Calculated properties

LiTiO₅P (Pnma)
functional: r2SCAN+U
shear modulus: 66 GPa
Young's modulus of elasticity: 166 GPa

CsRh2As2 (I4/mmm)
functional: G₀W₀@r2SCAN
G0W0 quasiparticle lifetime of electrons 2 eV above the Fermi level: 3.2 fs
inelastic mean free path of electrons at 2 eV from one-shot GW: 1.4 nm
inelastic mean free path of electrons at 5 eV from one-shot GW: 1.44 nm
τ_h at 2 eV (G₀W₀): 7.5 fs
hole λ_inel (2 eV, G₀W₀): 2.3 nm

Al₂MgGeN₄ (Pmn2₁)
functional: r2SCAN
formation energy per atom: -1.18 eV/atom

chalcopyrite NaPN₂
functional: HSE06
formation energy per atom: -0.70 eV/atom

NiSeO₄ (Cmcm), temperature: 300
functional: HSE06
HSE06-BTE ratio of four-phonon to total scattering for heat-conducting modes at T = 300 K: 5.2 %
mean free path above which phonons carry half of the heat at 300 K (Boltzmann transport, HSE06): 27.7 nm

La3InO6 (Cmc21)
functional: HSE06, on the structure from r2SCAN, of the electrons alone, at long wavelengths
optical birefringence from the HSE06 hybrid functional: 0.055
refractive index n (HSE06): 1.983

BeZnTe₂ (I-42d), temperature: 300
functional: Boltzmann equation in r2SCAN
directionally averaged lattice thermal conductivity κ_L at 300 K from the r2SCAN phonon BTE: 15.71 W/mK
lowest directional κ_L at 300 K (r2SCAN): 15.02 W/mK
lattice thermal conductivity anisotropy κ_max/κ_min at 300 K (r2SCAN): 1.07
mode-averaged phonon linewidth normalized by frequency at 300 K with the r2SCAN meta-GGA: 0.5 %
coherence fraction κ_C/(κ_P + κ_C) at 300 K from r2SCAN BTE calculations: 0.95 %

Tm₂Te₅ (Cmcm)
functional: r2SCAN+rVV10
crystallographic density D_x: 8.02 g/cm3
energy above the convex hull of competing phases: 35 meV atom⁻¹
total density of states (TDOS) at E_F: 0.16 per eV per atom

Ga₂CdGeAs₄ (I-42m)
functional: r2SCAN+rVV10
magnetic moment: 0.00 μ_B/atom

SnRb₂O₂ (P2₁2₁2₁)
functional: at 0 K, r2SCAN+rVV10
maximum clamped Pockels coefficient r^S: 0.57 pm/V
highest clamped EO figure of merit n³r: 3.9 pm/V
clamped n³r/ε in the optimal direction (ε parallel to the applied field): 0.59 pm/V

Ruddlesden–Popper Sr3Ti2O7 (I4/mmm)
functional: r2SCAN+U
shear modulus: 93 GPa
Young's modulus of elasticity: 232 GPa

Ti₄N₃ (R-3m)
functional: r2SCAN
ρ_ph(300 K) along the best-conducting direction (r2SCAN, SOC-corrected where applicable): 31.12 micro-ohm cm

TaCuRb₂Te₄ (Fddd), (0 1 3)-oriented surface
functional: r2SCAN
surface energy: 0.15 J m⁻²

Li7Nb8O24 (P1)
functional: time-dependent r2SCAN
main peak position of the TDDFT energy-loss function: 25.0 eV

In₄IrCa (Pmma)
functional: the Boltzmann equation for a metal (r2SCAN, scaled by Ziman's formula, with PBEsol's spin-orbit correction)
Ziman resistivity ρ_e-ph at T = 77 K (r²SCAN plus SOC correction, if any): 4.66 micro-ohm cm

Fe₁₇Mn₁₂ (I-43m), (2 1 1)-oriented surface
functional: r2SCAN
surface energy: 1.98 J m⁻²

Zn₂Ni₃Ca (Cmmm)
functional: r2SCAN+rVV10, harmonic
frequency of the lowest-lying optic mode at the Brillouin-zone centre (r²SCAN, imaginary taken as negative): 121 cm⁻¹
r2SCAN wavenumber of the highest optical mode at Γ excluding the non-analytical term: 294 cm⁻¹
min. cell-doubling phonon freq. (r2SCAN, imaginary as negative): 56 cm⁻¹
frequency of the leading phonon instability in r²SCAN (negative, 0 if no mode is unstable): 0 cm⁻¹
maximum phonon energy ħω_max (r²SCAN): 314 cm⁻¹
mean phonon wavenumber at the r²SCAN level: 175 cm⁻¹

monoclinic BiBaO₃ (C2/m)
functional: r2SCAN
V/N: 16.6 Å³ per atom
observed: volume 16.35 Å³/atom (diffraction)

Dy₃CS₂ (Immm)
functional: isotropic Eliashberg theory in r2SCAN
r2SCAN-based isotropic Migdal–Eliashberg critical temperature corrected for spin-orbit interaction where applicable: 0.3 K

TaNdCa₂O₆ (Pc)
functional: r2SCAN
lattice thermal conductivity κ_a at 300 K from r2SCAN BTE calculations: 1.81 W/mK
lattice thermal cond. κ_latt ∥ b (T = 300 K, r2SCAN, Boltzmann eq.): 1.71 W/mK
lattice thermal conductivity κ_L in the c direction at 300 K from the phonon BTE with the r2SCAN functional: 1.80 W/mK
cutoff MFP giving half of the total lattice thermal conductivity at 300 K by the BTE with the r2SCAN meta-GGA: 20.2 nm
isotropic average of the lattice thermal conductivity tensor at 300 K without isotopic disorder (phonon Boltzmann equation, r2SCAN meta-GGA): 1.79 W/mK
fractional four-phonon contribution to the inverse lifetime of heat-carrying phonons at 300 K from Boltzmann transport theory at the r2SCAN level: 23.3 %

Ta3Ni7 (P-1)
functional: r2SCAN+rVV10, with independent particles
optical constant k of the film at 193 nm: 2.55
refractive index n of the film at 193 nm: 1.26

Ti₅Sc₃N₈ (R-3m)
functional: phonons alone in r2SCAN, at 300 K
electronic mean free path ℓ at T = 300 K from r²SCAN, with any spin–orbit coupling correction included: 4.5 nm
intrinsic (phonon-limited) resistivity ρ at 300 K: 24.46 micro-ohm cm

K2NiF4-type SnBa₂O₄
functional: r2SCAN
formation energy per atom: -2.61 eV/atom

Cd₂HgCaSe₄ (I-42m)
functional: r2SCAN+rVV10
formation energy per atom: -0.90 eV/atom

MoTaCa₂O₆ (P2₁/c)
functional: r2SCAN+U
remark: without LO-TO splitting
highest Γ-point phonon frequency: 805 cm⁻¹

SnMgK₂Te₄ (I-42m)
functional: r2SCAN+rVV10
lattice thermal conductivity κ_a at 300 K from r2SCAN BTE calculations: 0.90 W/mK
lattice thermal cond. κ_latt ∥ b (T = 300 K, r2SCAN, Boltzmann eq.): 0.90 W/mK
lattice thermal conductivity κ_L in the c direction at 300 K from the phonon BTE with the r2SCAN functional: 2.00 W/mK
cutoff MFP giving half of the total lattice thermal conductivity at 300 K by the BTE with the r2SCAN meta-GGA: 20.7 nm
isotropic average of the lattice thermal conductivity tensor at 300 K without isotopic disorder (phonon Boltzmann equation, r2SCAN meta-GGA): 1.30 W/mK
fractional four-phonon contribution to the inverse lifetime of heat-carrying phonons at 300 K from Boltzmann transport theory at the r2SCAN level: 10.8 %

defect chalcopyrite ZnGa2S4 (I-4)
functional: GLLB-SC
calculated GLLB-SC band gap: 3.98 eV

MoMg₃N₄ (Pmn2₁)
functional: Boltzmann equation in r2SCAN
coherence fraction κ_C/(κ_P + κ_C) at 300 K from r2SCAN BTE calculations: 0.69 %
κ_L anisotropy (max/min) at 300 K from the r²SCAN phonon BTE: 1.28
300 K lattice thermal conductivity (LTC) in the lowest-κ direction from r2SCAN Boltzmann transport calculations: 33.60 W/mK
mean relative phonon linewidth at 300 K (BTE, r2SCAN): 0.66 %
average lattice thermal conductivity at 300 K (r2SCAN): 39.18 W/mK

SnRa₂ (Pnma), (0 0 1)-oriented surface
functional: r2SCAN
surface energy: 0.40 J m⁻²

Mn₂Ti Laves phase
functional: r2SCAN
bulk elastic modulus: 87 GPa

Sn₂Ti₃O₁₀ (Cmm2)
functional: HSE06
calculated band-gap energy: 3.40 eV

Al₂Bi₄S₉ (P-3c1), (0001)-oriented surface
functional: r2SCAN+rVV10
surface energy: 0.31 J m⁻²